First-principles data

Task: estimate the HSE06@PBE result for AgBiCl2S [Cmcm, No. 63].
Answer: calculated band gap 2.18 eV

Task: estimate the r²SCAN result for ordered GeS0.5Se1.5 [C2, No. 5] (remark: without LO-TO splitting).
Answer: highest Γ-point phonon frequency 365 cm^-1

Q: What does r2SCAN+D3(BJ)-ATM+SOC give for bismuth telluride [R-3m, No. 166] (+0.8% isotropic strain within the (0001) plane)?
A: The V/N is 35.2 Å³/atom.
When unstrained Bi2Te3 (R-3m) is measured, the volume is 33.87 Å³/atom (diffraction).

Task: estimate the r²SCAN result for BiO3Ti [R3m, No. 160].
Answer: V/N 12.7 Å³/atom

Task: estimate the PBEsol result for cadmium telluride (+3% biaxial strain in (111), no Poisson relaxation).
Answer: calculated minimum direct band gap 0.434 eV
In experiments on unstrained CdTe (F-43m), the band gap is 1.51 eV (single crystal, 300 K, optical absorption).

Q: What does SevenNet-l3i5 (machine-learned potential) give for HfO8TiZr2 [P-42m, No. 111] (uniaxial strain ε = -0.75% along [001])?
A: The V/N is 11.1 Å³/atom.

Q: What does PBEsol give for CuMgO3Zn [P3m1, No. 156] (in the MgCdZnO3 lattice)?
A: The electronic DOS in a window of about ±0.2 eV centered on the Fermi energy is 0.572 states/eV per atom, the spin polarization around the Fermi energy is -54.47 %, the shear modulus (VRH average) is 38.50 GPa, the Young's modulus E in the Hill approximation is 98.43 GPa, the elastic tensor component C11 is 148.1 GPa and the elastic tensor component C12 is 55.07 GPa.

Task: estimate the PBE result for tantalum nitride [P63/mmc, No. 194].
Answer: V/N 10.8 Å³/atom
Experimentally, it has a volume of 9.89 Å³/atom (diffraction).

Q: What does PBEsol give for calcium titanate [Amm2, No. 38]?
A: The calculated band gap is 2.29 eV.
In experiments on CaTiO3 (Pnma), the band gap is 3.62 eV.

Task: estimate the GW (G0W0 from PBE) result for orthorhombic perovskite potassium niobate.
Answer: calculated band gap 3.18 eV

Q: What does PBEsol give for CNTaZr [R3m, No. 160] (in the TaNbCN lattice)?
A: The resistivity–mean free path product in the basal plane is 7.858 10⁻¹⁶ Ω m² and the ρλ along the c-axis is 11.95 10⁻¹⁶ Ω m².

Task: estimate the MACE-MPA-0 (machine-learned potential) result for AlZr [P4/mmm, No. 123] (uniaxial strain ε = +1.6% along [001]).
Answer: strain energy per atom 2.002 meV per atom and σ_uniaxial (tensile > 0) 2.081 GPa

Task: estimate the PET-OMat-S (machine-learned potential) result for Ge2HfSi [Pm, No. 6] (remark: doubtful: the cell's symmetry or starting geometry may have kept it from a lower structure).
Answer: formation energy per atom 0.06 eV per atom

Q: What does r²SCAN give for GePt2 [P63/mmc, No. 194]?
A: The electronic DOS in a window of about ±0.2 eV centered on the Fermi energy is 0.483 states/eV per atom.

Task: estimate the MACE-MPA-0 (machine-learned potential) result for Cs2I6InLi [P4/mmm, No. 123] (remark: doubtful: it relaxed to a cell whose proportions differ from the given one's by over 8%).
Answer: shear modulus (VRH average) 5.21 GPa, Young's modulus E in the Hill approximation 13.45 GPa, elastic tensor component C11 29.89 GPa, elastic tensor component C12 7.88 GPa, elastic tensor component C13 6.30 GPa and elastic tensor component C33 9.96 GPa

Q: What does r2SCAN+rVV10 give for ordered WSe1.25Te0.75 [P3m1, No. 156] (uniaxial strain ε = -0.5% along [1-100])?
A: The directionally averaged hole effective mass (harmonic mean) is 0.982 mₑ.

Q: What does PET-OMat-S (machine-learned potential) give for copper(II) sulfide [P42/mmc, No. 131]?
A: The V/N is 18.1 Å³/atom.
When CuS (P63/mmc) is measured, the volume is 16.97 Å³/atom (diffraction).

Q: What does r2SCAN+D3(BJ) give for Mo3ReS8 [Imm2] (+2% biaxial strain in the (010) plane)?
A: The V/N is 18.4 Å³/atom.

Q: What does PET-OMat-S (machine-learned potential) give for Co3PtS2Sn [R-3m, No. 166] (uniaxial strain ε = -1.6% along [0001])?
A: The V/N is 15.0 Å³/atom.

Q: What does PBEsol give for CMoW [Pnc2, No. 30] (uniaxial ε_[100] = +3%, ε⊥ = 0)?
A: The electronic DOS in a window of about ±0.4 eV centered on the Fermi energy is 0.533 states/eV per atom, the strain energy per atom is 17.64 meV per atom and the σ_uniaxial (tensile > 0) is 15.11 GPa.

Task: estimate the PBE+D3(BJ) result for ordered MoS1.5Se0.5 [P21/m, No. 11] (uniaxial strain ε = +1% along [010]).
Answer: V/N 18.0 Å³/atom

Task: estimate the PBE result for AsO4Ta [Pnna, No. 52].
Answer: formation energy per atom -2.13 eV per atom

Task: estimate the PBEsol result for ordered Zr0.5Ti0.5O2 [Cmmm, No. 65] (-0.5% isotropic strain within the (001) plane).
Answer: length of lattice vector a 6.601 Å, cell length b 6.667 Å, lattice constant c 3.115 Å, density 4.920 g/cm^3, mean nearest-neighbor separation 1.982 Å and shortest Ti–X distance (X in the first shell) 1.947 Å
When unstrained Zr0.5Ti0.5O2 (orthorhombic, Pbcn) is measured, the density is 5.06 g/cm³.

Task: estimate the MS2 result for LaPt2GeSi [Pmm2].
Answer: electronic DOS in a window of about ±0.2 eV centered on the Fermi energy 0.516 states/eV per atom